Compound  Symmetry  Functional  Remark  Result  observed
triclinic AlLaO6ScY  P-1, triclinic  DFT-r2SCAN  -  net magnetization 0.0 μB per atom  -
La13P12Br3  I4/m  r²SCAN+rVV10  -  mean atomic volume 30 Å³ per atom  -
Sr2TiO4(001) covered by Na2O(111)  -  r²SCAN+rVV10  -  work of separation W_sep 0.469 J/m²; minimum distance across the interface d_min 2.25 Å; interface dipole -0.594 eV  -
AlF3(01-12) on top of AlN(10-10)  -  r²SCAN+rVV10 with HSE06 band edges  -  VBO (AlF3 relative to AlN) -4.44 eV; CBO (AlF3 relative to AlN) 0.661 eV  -
HgCdTe2(100) [zincblende (110)] covered by InGaAs2(112) [zincblende (110)]  -  r²SCAN+rVV10  -  work of separation W_sep 0.478 J/m²; minimum distance across the interface d_min 2.52 Å; interface dipole 0.0577 eV  -
hexagonal GaN(11-20) covered by MoC(11-20)  -  r²SCAN+rVV10  -  minimum distance across the interface d_min 1.51 Å; interface dipole 0.593 eV  -
ZnAl2O4(111) covered by Au(111)  -  r²SCAN+rVV10  -  minimum distance across the interface d_min 2.36 Å  -
AlN (aluminum nitride)  -  r²SCAN+rVV10  -  ΔE_f -1.7 eV atom⁻¹  formation enthalpy -318 kJ/mol (hexagonal, 298.15 K)
TiO2(110) [P42/mnm] on top of BaAl2Te4(100)  -  r²SCAN+rVV10 with HSE06 band edges  -  VBO (TiO2 relative to BaAl2Te4) -2.59 eV; CBO (TiO2 relative to BaAl2Te4) -1.23 eV  -
1L-TiNBr/1L-CdPSe3  -  r²SCAN+rVV10  -  areal binding energy 11.3 meV/Å^2; interlayer spacing 3.53 Å; interface dipole 0.00883 eV  -
triclinic HfZrO4(110) [baddeleyite (110)] covered by AuSn(10-10)  -  r²SCAN+rVV10  this method failed a lab check: work of separation  work of separation W_sep 0.764 J/m²  -
WS2(0001) on top of B6As(01-12)  -  r²SCAN+rVV10 with HSE06 band edges  -  VBO (WS2 relative to B6As) 1.80 eV; CBO (WS2 relative to B6As) -0.0857 eV  -
MgO(100) on top of InSb(110), fit 2  -  r²SCAN+rVV10 with HSE06 band edges  -  VBO (MgO relative to InSb) -2.10 eV; CBO (MgO relative to InSb) 4.50 eV  -
Fm-3m Pt(111) on F-43m ZnS(111)A, fit 3  -  r²SCAN+rVV10  this method failed a lab check: work of separation  work of separation W_sep 2.24 J/m²  -
Fm-3m CaO(100) on I4/mmm Sr4P2O(001)  -  r²SCAN+rVV10  -  work of separation W_sep 0.633 J/m²; minimum distance across the interface d_min 2.55 Å; interface dipole -1.06 eV  -
MgCl2(0001) covered by monoclinic MoTe2(001)  -  r²SCAN+rVV10  this method failed a lab check: work of separation  work of separation W_sep 0.221 J/m²  -
Fm-3m NaBr(110) on C2/c Ba2ZnO3(010), fit 2  -  r²SCAN+rVV10 with HSE06 band edges  -  VBO (NaBr relative to Ba2ZnO3) -1.01 eV; CBO (NaBr relative to Ba2ZnO3) -0.144 eV  -
Ge0.53125Si0.46875/Ge0.21875Si0.78125 heterostructure, (001) orientation, at the in-plane lattice constant of Si  -  HSE06+SOC  -  CBO (Ge0.21875Si0.78125 relative to Ge0.53125Si0.46875) -0.124 eV; VBO (Ge0.53125Si0.46875 relative to Ge0.21875Si0.78125) 0.322 eV; computed band gap E_g of Ge0.53125Si0.46875 0.758 eV; computed band gap E_g of Ge0.21875Si0.78125 0.956 eV  -
RbDyO2(0001) covered by InGaAs2(112) [zincblende (110)]  -  r²SCAN+rVV10  -  work of separation W_sep 0.261 J/m²; minimum distance across the interface d_min 3.58 Å; interface dipole 2.57 eV  -
AlN(10-10) covered by V5Si3(101)  -  r²SCAN+rVV10  -  minimum distance across the interface d_min 1.82 Å; interface dipole -0.0615 eV  -
Cd0.5625Zn0.4375Se/Cd0.4375Hg0.5625S heterostructure, (001) orientation, at the in-plane lattice constant of InP  -  HSE06+SOC  -  CBO (Cd0.4375Hg0.5625S relative to Cd0.5625Zn0.4375Se) -0.793 eV; VBO (Cd0.5625Zn0.4375Se relative to Cd0.4375Hg0.5625S) 0.153 eV; computed band gap E_g of Cd0.5625Zn0.4375Se 1.68 eV; computed band gap E_g of Cd0.4375Hg0.5625S 1.04 eV  -
MoO3 on HfNCl  -  r²SCAN+rVV10 with HSE06 band edges  unreliable, as it has next to no gap  CBO (MoO3 relative to HfNCl) -2.48 eV  -
2H-copper gallium oxide  -  r²SCAN+U  -  mean atomic volume 11 Å³ per atom  CuGaO2 (R-3m): volume 11.32 Å³/atom (diffraction)
MgBe2N2(0001) covered by hexagonal BN(0001)  -  r²SCAN+rVV10  -  work of separation W_sep 0.390 J/m²; minimum distance across the interface d_min 3.26 Å; interface dipole -0.279 eV  -